Computed values

Within r2SCAN meta-GGA, NaBa3Sr6Gd3PtTe12 (#1) is found to have a bulk modulus of 32 GPa.

Within r2SCAN+U, Li3Fe(O2)3 (P6322) is found to have a bulk modulus of 82 GPa.

Within r2SCAN meta-GGA, Al2Ge2O7 (#10) is found to have a bulk modulus of 214 GPa.

Within r2SCAN+U, FeMoF6 (#13) is found to have a bulk modulus of 49 GPa.

CuTiNbO5 (#4) was studied in r2SCAN meta-GGA, where its bulk modulus equals 73 GPa.

calcite-type scandium orthoborate was studied in r2SCAN meta-GGA, where its bulk modulus equals 176 GPa. Measurements on it find a bulk modulus of 166 GPa (synchrotron powder XRD in a diamond anvil cell at room temperature).

K2VO(SO4)2 (Cc) was studied in r2SCAN+U+rVV10, where its bulk modulus equals 40 GPa.

Within r2SCAN meta-GGA, TaRe2C2 (#166) is found to have a bulk modulus of 372 GPa.

Lu2BeO4 (#70) was studied in r2SCAN meta-GGA, where its bulk modulus equals 171 GPa.

Within r2SCAN meta-GGA, Ti13Mn5Cu6O4 (#166) is found to have a bulk modulus of 145 GPa.

Within r2SCAN meta-GGA, NaRuO3 (#148) is found to have a bulk modulus of 89 GPa.

Within r2SCAN meta-GGA, ZrSn2O6 (#162) is found to have a bulk modulus of 202 GPa.